Calculated properties

[DFT-PBEsol] Ti2WAl5 in Pmm2: d_max from Al to its first coordination shell = 2.946 Å
[PET-OMAD-S (machine-learned potential)] high quartz (silica), +1% biaxial strain in the (0001) plane: strain energy per atom = 1.195 meV per atom, mean in-plane stress σ_∥ (positive = tensile) = 1.382 GPa
[DFT-PBEsol] Sn3Sb in Pmmm: bulk elastic modulus = 57 GPa
[PBE+D3(BJ)] CdI2-type hafnium disulfide, +2% uniaxial strain along [11-20], other dimensions held: lowest Γ-point phonon frequency excluding acoustic modes (imaginary reported as negative) = 145.8 cm^-1
[DFT-PBE] LaScY2O6 in R3 (remark: doubtful): conduction-band effective mass = 0.77 m_e
[DFT-PBE] Ruddlesden–Popper bilayer strontium ruthenate in I4/mmm: magnetic moment = 0.31 μ_B/atom
[DFT-PBEsol] ordered Nb1.5Ta1.5Al in Pmm2, on the lattice of Nb3Mo3Al2: density of states within about 0.2 eV of the Fermi energy = 1.325 states/eV per atom
[DFT-PBEsol] HFeO2 in P-1, at 6 GPa: d_max from H to its first coordination shell = 1.196 Å, volume change = -3.726 %
[DFT-PBE] Ca2TiNbO6 in P4/mmm (remark: doubtful: it includes the strain energy of another functional's geometry): formation energy per atom = -2.90 eV/atom
[r2SCAN+rVV10] Zr2TiSnS8 in C2/c: conduction-band effective mass = 0.28 m_e
[PET-OMat-S+D3(BJ) (machine-learned potential)] ordered RuGe0.75Si0.25 in R3, +2% biaxial strain in the (0001) plane, other dimensions held: strain energy per atom = 14.68 meV per atom, mean in-plane stress σ_∥ (positive = tensile) = 8.107 GPa
[DFT-PBE] ordered Hf0.5Ti0.5Ge in Pmma, -0.75% biaxial strain in the (001) plane: a = 7.559 Å, b-axis lattice constant = 3.805 Å, unit cell dimension c = 4.868 Å, mass per unit volume = 8.815 g cm⁻³, average nearest-neighbour interatomic distance = 2.682 Å, shortest Hf–X distance (X in the first shell) = 2.682 Å
[DFT-PBEsol] YAgO2 in P6_3/mmc: V/N = 16.3 Å3/atom
[DFT-PBE] HfSi2GeO8 in P2/m: average distance from the Si site to its 6 nearest neighbors = 1.833 Å
[SevenNet-0 (machine-learned potential)] TaNbC2 in P-6, -1.5% biaxial strain in the (0001) plane: V/N = 12.1 Å3/atom
[SCAN] ordered Sn0.5Si0.5C in P6_3mc, -1.5% uniaxial strain along [0001]: calculated smallest valence-to-conduction band gap at the same k-point = 2.525 eV
[GW (G0W0@PBE)] t-hafnium oxide: calculated energy gap = 6.02 eV; vs measured: HfO2 (phase not stated): band gap 5.68 eV (approximate value)
[MACE-MPA-0 (machine-learned potential)] Li6BiSbO8 in P2: lowest Γ-point phonon frequency excluding acoustic modes (imaginary reported as negative) = 98.50 cm^-1
[DFT-PBE] ordered Ge0.3Si0.7 in R3m: formation energy per atom = 0.02 eV/atom
[DFT-r2SCAN] α-tellurium dioxide, -1.2% uniaxial strain along [110]: calculated energy gap = 3.38 eV; vs measured: unstrained TeO2 (α, P41212): optical gap 3.75 eV
[DFT (LDA)] Bi3SbSe3Te3 in Cm, +2% biaxial strain in the (001) plane (remark: doubtful: the gap is so narrow that the bands may be crossed or inverted): calculated smallest valence-to-conduction band gap at the same k-point = 0.036 eV
[DFT-PBEsol] FeS (iron(II) sulfide) in P6_3/mmc: V/N = 11.7 Å3/atom; vs measured: FeS (P-62c): volume 15.08 Å³/atom (294 K, diffraction)
[DFT-r2SCAN] monoclinic sodium hydroxide, -1% biaxial strain in the (001) plane (remark: doubtful): hole effective mass (harmonic mean over directions) = 1.486 m_e
[optB86b-vdW+U] ordered Hf0.75Ti0.25O2 in P4/mmm: conduction-band effective mass = 1.94 m_e
[revPBE] CrNbC2 in P4/mmm: V/N = 10.4 Å3/atom
[DFT-PBEsol] ordered In0.5Al0.5P0.5As0.5 in Pmm2, on the lattice of InGaPAs: Debye temperature derived from elastic moduli = 328.4 K
[PBE0@PBE] LaYAl2O6 in P4/mmm: calculated smallest valence-to-conduction band gap at the same k-point = 6.056 eV
[DFT (LDA)] cubic perovskite barium zirconate, +1.6% uniaxial strain along [111]: strain energy per atom = 2.458 meV per atom, longitudinal stress in uniaxial tension (+) or compression (−) = 3.581 GPa
[DFT-PBEsol] WSiC2 in P3m1, at 16 GPa: volume change = -5.764 %
[DFT-PBEsol] GeSi2O6 in C2, +1.6% biaxial strain in the (100) plane: conduction-band effective mass = 0.52 m_e
[DFT-PBE] ordered CdS0.5Se0.5 in P3m1, -4.5% biaxial strain in the (0001) plane: V/N = 26.7 Å3/atom
[MACE-MPA-0 (machine-learned potential)] LaRu2Ge2 in I4/mmm, +1% biaxial strain in the (110) plane: strain energy per atom = 2.865 meV per atom, mean in-plane stress σ_∥ (positive = tensile) = 2.337 GPa